Computed values

Formula	Symmetry	System	Functional	Volume [Å³/atom]	lab value
rubidium fluoride	P6_3/mmc	-	PET-MAD-S 1.6 (machine-learned potential)	27.1	RbF (Fm-3m): volume = 22.43 Å³/atom (diffraction)
HfZr3Si4	Pm	-	GGA-PBE	17.6	-
SrAl2TiO6	R32	under 2.5 GPa	PW91	10.2	-
La2ScAlO6	P4/mmm	at 10 GPa	PET-OMat-S (machine-learned potential)	11.6	-
AgNiCu2	Cm	-	GGA-PBEsol	12.4	-
CaSnBi2	P4/mmm	-	r²SCAN	29.6	-
In2Ga3SbAs4	R3m	-	PET-MAD-S 1.6 (machine-learned potential)	26.3	-
CaAl2TiO6	R32	-	rigid-ion Morse (force field)	10.0	-
Ga5AlAs6	Cm	+0.75% biaxial strain parallel to (001)	GGA-PBE	24.2	-
SnGeO4	Cmmm	-	GGA-PBEsol	10.8	-
FeCoSi4	R-3m	under 5 GPa	GGA-PBEsol	12.4	-
Ge2Si	P3m1	uniaxial strain ε = -1% along [11-20]	GFN1-xTB (tight binding)	23.4	-
CuAu-ordered InGaP2	P-4m2	-	revTPSS	23.0	-
Fe3Co2Ni7	Amm2	uniaxial strain ε = +1% along [001]	GGA-PBEsol	10.6	-
CdInTeSe	P4/mmm	+4.5% uniaxial strain along [110]	CHGNet 0.3.0 (machine-learned potential)	28.3	-
C40 niobium disilicide	P6_422	-3.6% biaxial strain parallel to (0001)	GGA-PBEsol	13.6	unstrained NbSi2 (P6222): volume = 14.60 Å³/atom (diffraction)